DFT results

CdSnO2 (P4/nmm), on the lattice of ZnSnO2 | PBE+D3(BJ) | calculated smallest valence-to-conduction band gap at the same k-point: 0.818 eV
WPtPd (Imm2), biaxial ε∥ = -2.4%, (001) plane | r2SCAN meta-GGA | density of states within about 0.2 eV of the Fermi energy: 0.514 states/eV per atom | avg. Fermi velocity vF: 5.421 10⁵ m/s
cubic double perovskite BYNO, uniaxial strain ∥ [111]: -3% | MACE-MPA-0 (machine-learned potential) | cell volume per atom: 15.5 A^3/atom; vs measured: unstrained Ba2YNbO6 (Fm-3m): volume 14.99 Å³/atom (diffraction)
Li2SeO3 (Cc) | DFT-LDA | static εr: 7.7
molybdenum disulphide, free-standing 2D crystal | DFT (PBE) | hole effective mass (harmonic mean over directions): 0.566 m_e
LaLuTa2O8 (P2) | HSE06@PBE | calculated band-gap energy: 5.96 eV
1T-HfSe2 (P-3m1), +0.5% biaxial strain in the (0001) plane | r²SCAN+rVV10 | hole effective mass (harmonic mean over directions): 0.563 m_e | strain energy: 0.529 meV/atom | average in-plane stress (σxx + σyy)/2 (tensile > 0): 0.732 GPa
WPN3 (Amm2), biaxial ε∥ = +1%, (010) plane | DFT (PBEsol) | strain energy: 3.550 meV/atom | average in-plane stress (σxx + σyy)/2 (tensile > 0): 4.406 GPa
MoSn3S8 (R-3m) | r2SCAN meta-GGA | cell volume per atom: 23.3 A^3/atom
SrAl2ZrO6 (R32) | SCAN | effective mass of electrons: 1.41 m_e
IrNiSi2 (Pmn21) | DFT (PBE) | cell volume per atom: 13.5 A^3/atom
ordered CuGa0.5Al0.5O2 (P-3m1) | GW (G₀W₀@PBE) | calculated smallest valence-to-conduction band gap at the same k-point: 3.524 eV